Li2AuGe (F-43m): theory against experiment

Volume
- calculated, DFT (PBEsol): 14.5 Å³/atom
- calculated, DFT (PBE): 15.22 Å³/atom
- calculated, PBEsol+D3(BJ): 13.94 Å³/atom
- calculated, optB86b-vdW: 14.89 Å³/atom
- calculated, DFT (r2SCAN): 14.72 Å³/atom
- calculated, MACE-MPA-0 (machine-learned potential): 15.29 Å³/atom
- calculated, r2SCAN+rVV10: 14.54 Å³/atom
- calculated, r2SCAN+SOC: 14.61 Å³/atom
- calculated, DFT-LDA: 13.97 Å³/atom
- calculated, AM05: 14.72 Å³/atom
- calculated, PET-OMat-S (machine-learned potential): 15.27 Å³/atom
- calculated, BEEF-vdW: 15.52 Å³/atom
- calculated, LAK: 15.19 Å³/atom
- calculated, CHGNet 0.3.0 (machine-learned potential): 15.35 Å³/atom
- expt.: 14.68 Å³/atom (diffraction)

Lattice constant a
- calculated, DFT (PBEsol): 6.145 Å
- calculated, DFT (r2SCAN): 6.17 Å
- calculated, DFT (PBE): 6.254 Å
- expt.: 6.17 Å (diffraction)